{"formula": "monoclinic Ga2AlN2As", "sg": "Cm, no. 8", "xc": "r²SCAN", "remark": "without LO-TO splitting", "top optical phonon [cm⁻¹]": 655}
{"formula": "Zr3S5Te", "sg": "P3m1", "case": "+3% uniaxial strain along [11-20], other dimensions held", "xc": "rVV10", "remark": "without LO-TO splitting", "top optical phonon [cm⁻¹]": 311}
{"formula": "trigonal TiMo5Al2C4", "sg": "P3m1, no. 156", "xc": "PBEsol", "remark": "without LO-TO splitting", "top optical phonon [cm⁻¹]": 677}
{"formula": "CaPdRuGe2", "sg": "I-4m2", "xc": "HSE06", "remark": "without LO-TO splitting", "top optical phonon [cm⁻¹]": 259}
{"formula": "monoclinic Ba2HgO2Cl2", "sg": "C2/m, no. 12", "xc": "MACE-MPA-0+D3(BJ) (machine-learned potential)", "remark": "without LO-TO splitting", "top optical phonon [cm⁻¹]": 561}
{"formula": "hexagonal Mg2CaBN3", "sg": "P63/mmc, no. 194", "case": "biaxially strained by -1% in the (0001) plane", "xc": "r²SCAN", "remark": "without LO-TO splitting", "top optical phonon [cm⁻¹]": 1796}
{"formula": "orthorhombic ZnSnAsSb", "sg": "I212121, no. 24", "xc": "PET-OMAD-S (machine-learned potential)", "remark": "without LO-TO splitting", "top optical phonon [cm⁻¹]": 222}
{"formula": "tetragonal Mg3Cu2Pb", "sg": "P4/mmm, no. 123", "xc": "HSE06", "remark": "without LO-TO splitting", "top optical phonon [cm⁻¹]": 258}
{"formula": "orthorhombic Cu2PbTe3", "sg": "Imm2, no. 44", "xc": "SevenNet-0 (machine-learned potential)", "remark": "doubtful: it relaxed to a cell whose proportions differ from the given one's by over 8%; without LO-TO splitting", "top optical phonon [cm⁻¹]": 184}
{"formula": "monoclinic Rh3AgGa2", "sg": "P2/m, no. 10", "xc": "PBEsol", "remark": "doubtful: it relaxed to a cell whose proportions differ from the given one's by over 8%; without LO-TO splitting", "top optical phonon [cm⁻¹]": 273}
{"formula": "tetragonal Ca2VO4", "sg": "I4/mmm, no. 139", "case": "fixed Sr2VO4 cell", "xc": "PBEsol", "remark": "without LO-TO splitting", "top optical phonon [cm⁻¹]": 563}
{"formula": "ZrNbSe4", "sg": "P2/m", "xc": "HSE06+D3(BJ)", "remark": "without LO-TO splitting", "top optical phonon [cm⁻¹]": 304}
{"formula": "NaAlPH", "sg": "P63mc", "xc": "PBEsol", "remark": "without LO-TO splitting", "top optical phonon [cm⁻¹]": 1605}
{"formula": "NbNi3", "sg": "Pmmn", "case": "+1.6% biaxial strain in the (010) plane", "xc": "PBEsol", "remark": "without LO-TO splitting", "top optical phonon [cm⁻¹]": 269}
{"formula": "orthorhombic Mg2AlNO2", "sg": "Cmc21, no. 36", "xc": "SevenNet-l3i5 (machine-learned potential)", "remark": "without LO-TO splitting", "top optical phonon [cm⁻¹]": 785}
{"formula": "monoclinic La4AsPI4", "sg": "C2/m, no. 12", "case": "fixed La4AsPBr4 cell", "xc": "rVV10", "remark": "without LO-TO splitting", "top optical phonon [cm⁻¹]": 270}
{"formula": "tetragonal Ti2CuIn", "sg": "P4/mmm, no. 123", "xc": "r²SCAN", "remark": "without LO-TO splitting", "top optical phonon [cm⁻¹]": 260}
{"formula": "NbCo2Pt", "sg": "Fm-3m", "xc": "r²SCAN", "remark": "without LO-TO splitting", "top optical phonon [cm⁻¹]": 218}
{"formula": "rhombohedral Y2Ru3Pt", "sg": "R-3m, no. 166", "xc": "HSE06", "remark": "without LO-TO splitting", "top optical phonon [cm⁻¹]": 249}
{"formula": "monoclinic Cu2CdSiSSe3", "sg": "Cm, no. 8", "xc": "PBEsol", "remark": "without LO-TO splitting", "top optical phonon [cm⁻¹]": 455}
{"formula": "monoclinic Sc2O3", "xc": "PBEsol", "remark": "without LO-TO splitting", "top optical phonon [cm⁻¹]": 672, "observed": "Sc2O3 (Ia-3): highest zone-centre phonon 669 cm⁻¹ (powder, Raman)"}
{"formula": "hexagonal CsAgTe", "sg": "P63/mmc, no. 194", "xc": "SevenNet-l3i5 (machine-learned potential)", "remark": "without LO-TO splitting", "top optical phonon [cm⁻¹]": 119}
{"formula": "cubic Ta2VMo", "sg": "Fm-3m, no. 225", "xc": "MACE-MPA-0 (machine-learned potential)", "remark": "without LO-TO splitting", "top optical phonon [cm⁻¹]": 203}
{"formula": "L12 NbRh3", "case": "biaxially strained by -1.5% in the (110) plane", "xc": "PET-OMat-S (machine-learned potential)", "remark": "without LO-TO splitting", "top optical phonon [cm⁻¹]": 229}